At the PBE level, YRhP in P63/mmc shows a volume of 18.7 Å³ per atom.

According to r2SCAN0, BaClF in F-43m has a formation energy of -3.45 eV per atom.

According to r2SCAN, Zr5N3 in P-62m has a cohesive energy of 6.18 eV/atom.

According to r2SCAN, Ag2ZnSiS4 in Pc has a bulk modulus of 67 GPa.

According to PBE, GaBO3 in C2/c has a density of 5.09 g/cm³, an energy above competing phases of 69 meV/atom and a cohesive energy of 5.67 eV/atom.

At the r2SCAN+rVV10 level, CsNaRu2O6 in C2/m shows a largest atomic moment of 1.36 μB and a magnetisation of 0.00 T.

According to r2SCAN, LaY3Be2O8 in P-1 has a magnetic moment of 0.00 μB per atom.

In experiments on Hg2GeO4 (Fddd), the volume is 14.35 Å³/atom (diffraction). At the r2SCAN+rVV10 level, Hg2GeO4 in Fddd shows a volume of 14.3 Å³ per atom.

According to r2SCAN, NaTaN2 in R-3m has a magnetic moment of 0.00 μB per atom.

According to r2SCAN+rVV10, K3NaMnO3I2 in C2/m has a volume of 29.3 Å³ per atom.

Measurements on Mo2S3 (P21/m) find a formation enthalpy of -410.2 kJ/mol (298 K). At the r2SCAN+rVV10 level, Mo2S3 in P21/m shows a formation energy of -0.84 eV per atom.

At the PBE level, Eu2NbMoN4 in P2/m shows a volume of 12.6 Å³ per atom.